Computed values

the sublimation CrO2F2(s) → CrO2F2(g) (layered structure, space group P21/c, 4 formula units per primitive cell) was studied in rev-vdW-DF2 (remark: this method missed its lab check on differences between like compounds; the volume may be wrong, to judge by measurements; the crystal's bond lengths may be wrong, to judge by measurements; this functional's sublimation energies depend on the pseudopotentials), where its static-lattice sublimation energy equals 24.1 kJ mol⁻¹ and its subl. enthalpy (298 K) equals 19.2 kJ mol⁻¹.
The reaction O-H* + MoCl5 → O-MoCl4* + HCl at a full inhibitor layer of (dimethylamino)trimethylsilane (bound by SiMe3(NMe2) + H* → SiC3H9* + C2H7N; 2.7 per nm²) on amorphous WO3 with 4.1 OH/nm² (model of the native oxide on W) (slab cell with a surface area of 1.46 nm²) was studied in HSE06-D3(BJ)//r²SCAN+rVV10 (remark: not checked against measurements; from a constrained structure, not a true saddle; its electronic state is in doubt; may be too low, as electrons probably enter the slab's coarsely sampled conduction band; one patch of a glass that a learned potential made; the true top may be higher), where its apparent activation energy relative to the separated reactants equals 2.00 eV, its ΔE‡ (from the adsorbed state) equals 2.64 eV and its E_TS(inhibited) − E_TS(uninhibited), each at its best site equals 2.25 eV.
halite-type Al0.75Sc0.25N with boron replacing 2.08% of the host cations (fully relaxed, single Al35Sc12BN48 SQS) was studied in r²SCAN+rVV10, where its N effective coordination number equals 5.4 and its mean bond distance of N to its bonded neighbours equals 2.035 Å.
BF3 adsorbed on Si(100)-(2×1), with one Cl on each dimer atom (coverage 0.85 per nm², intact) was studied in r²SCAN+rVV10 (remark: not checked against measurements), where its energy of adsorption, negative when adsorption is favorable equals -0.19 eV.
Ru(10-11) with adsorbed CHCCHCHCCHC was studied in optB88-vdW//rev-vdW-DF2 (remark: the same calculation in rev-vdW-DF2 missed its lab check), where its E_form using CH4 gas and H2 gas as references equals 5.92 eV.
the breaking of the Ge-Si bond in a cluster model of SiGe, Ge(OH)3-SiH3, on reaction with HF2⁻ in the aqueous phase (3 additional explicit water molecules, 1 M etchant, associative mechanism) was studied in PBE0-D3(BJ)/SMD//B3LYP-D4 (remark: this method missed its lab check; the change with temperature is unreliable; ωB97M-V's barriers for Ge and SiGe are far above those from measured etch rates), where its per-bond log10 TST rate (rate in s⁻¹) for 1 M etchant at T = 80 °C equals -10.8.
The reaction Si-C + H2O → Si-OH + H-C of one molecule with one Si-C bond in a-SiC:H with 42 at.% H (modeled as Si40C44H60) (one Si–C bond (1.9 Å, chosen for a low saddle-point energy), Si under attack 4-fold coordinated by C, leaving C 4-fold by Si at 86°, 121° and 122° to the bond) was studied in r²SCAN+rVV10 (remark: this method missed its lab check on reaction energies; the glass is a bond-switching model), where its Gibbs free energy of reaction at 25 °C with each gas at 1 bar equals 1.27 eV, its Gibbs free energy of reaction at 400 °C with each gas at 1 bar equals 1.90 eV and its Gibbs free energy of reaction at 900 °C with each gas at 1 bar equals 2.69 eV.
Within HSE06, beryllium replacing silicon (Be_Si) in zinc-blende SiC (charge state -1, 1 unpaired electron) (remark: its small supercell probably lowers the symmetry; from a small supercell, whose images affect the defect strongly) is found to have an on-site spring constant k_min of beryllium in the most compliant direction of 6.6 eV/Å², an on-site force constant of Be along the intermediate principal axis of 13.1 eV/Å² and a Be self-force constant along the stiffest principal axis of 13.2 eV/Å².
Within ωB97M-V//r²SCAN+rVV10, the reaction Al(acac)2* + F* + Sn(acac)2(g) → Al(acac)3* + SnF(acac)(g) at the added Al atom (originally bonded to 5 F) on α-AlF3(01-12) with one added AlF3 unit (1.92 nm² cell) (remark: not checked against measurements; a state may be metastable; crowded by its periodic images) is found to have a ΔE_rxn for the ligand-uptake step of -0.52 eV.
Within transition-state theory on r²SCAN+rVV10, tetrakis(dimethylamido)hafnium adsorbed on a full inhibitor layer of pivalic acid (bound by tBuCOOH + NH2* → C5H9O2* + NH3; 3.4 per nm²) on a-Si3N4 with an areal density of 4.3 per nm² for NH2 and 4.3 per nm² for NH (slab cell with a surface area of 1.16 nm²) (remark: not checked against measurements; one patch of a glass that a learned potential made; the slab has a lower form; with estimated vibrations) is found to have a base-10 logarithm of the rate constant for desorption of the intact molecule in s⁻¹ at 150 °C of 12.6.
Within r2SCAN, intermetallic BaIrIn4 (Pmma) (b < c < a) is found to have a lattice parameter a of 8.696 Å, a b lattice parameter of 4.419 Å and a unit-cell parameter c of 8.013 Å. Measurements on it find a = 8.642, b = 4.396, c = 7.906 Å (273 K, diffraction, on the paper's own axes).
InGaZnO4 (R3m) with Ti on 6.25% of the In sites (7.7×10²⁰ cm⁻³) (crystal with Ga and Zn in separate layers, periodic array of neutral dopants, at the undoped r2SCAN lattice, no spin-orbit coupling) was studied in r2SCAN (remark: the same calculation in HSE06 missed its lab check), where its c-axis electron conductivity mass of the pristine host under equivalent rigid-band n-type doping equals 0.395 m_0 and its optical effective mass normal to c of the undoped host at the same electron density in the rigid-band approximation equals 0.389 m_0.
Within r²SCAN on PBEsol geometries, Hf_Rh at the 60° 1/2⟨110⟩ dislocation in Rh (Fm-3m) (1/2⟨110⟩(111) slip system, dislocation line along ⟨110⟩, one defect every 8.0 Å along the dislocation) (remark: this method missed its lab check in other metals) is found to have a binding energy to the dislocation (positive = attractive) of 0.66 eV.
Within r2SCAN, hydrogen hopping between interstitial positions in fluorite CaF2 (path: the lowest for long-range travel, charge +1) (remark: not checked against measurements) is found to have a ΔP_min, lowest principal value of the transition-state elastic dipole tensor less the orientational average of the ground-state one (P > 0 for expansion) of -1.2 eV, a ΔP_2 (ΔP_1 ≤ ΔP_2 ≤ ΔP_3), principal values of the saddle-point elastic dipole minus the orientation-averaged ground-state dipole, positive = expansive of -0.7 eV and a largest eigenvalue of ΔP_ij = P_ij(saddle) − ⟨P_ij(ground state)⟩ averaged over orientations (positive for lattice expansion) of 2.6 eV.
Within r²SCAN + T-matrix and Boltzmann transport, substitutional nitrogen (N_C) in C (Fd-3m) (charge 0, 1 unpaired e⁻, defect conc. 1E20/cm³) (remark: this method missed its lab check; leaves out scattering by the defect's spin or reorientation) is found to have an average rate of phonon scattering by defects at 4 THz from bond-stiffness changes alone of 0.094 ns⁻¹, an average rate of phonon scattering by defects at 6 THz from bond-stiffness changes alone of 0.52 ns⁻¹, an average rate of phonon scattering by defects at 8 THz from bond-stiffness changes alone of 1.9 ns⁻¹, an average rate of phonon scattering by defects at 12 THz from bond-stiffness changes alone of 16 ns⁻¹, an average rate of phonon scattering by defects at 16 THz from bond-stiffness changes alone of 63 ns⁻¹ and an average rate of phonon scattering by defects at 24 THz from bond-stiffness changes alone of 54 ns⁻¹.
the reaction [Zn(NO3)(H2O)5]⁺ + NO3⁻ ⇌ [Zn(NO3)2(H2O)4] + H2O in water (ligand, in any protonation state: nitrate) was studied in DLPNO-CCSD(T)/CBS//B3LYP-D4 plus ωB97M-V/SMD solvation with no outer waters (remark: the same calculation in ωB97M-V/SMD missed its lab check; the method's mean absolute error on like measurements is 9.5 log units), where its base-10 logarithm of the binding constant K at 25 °C equals 1.5.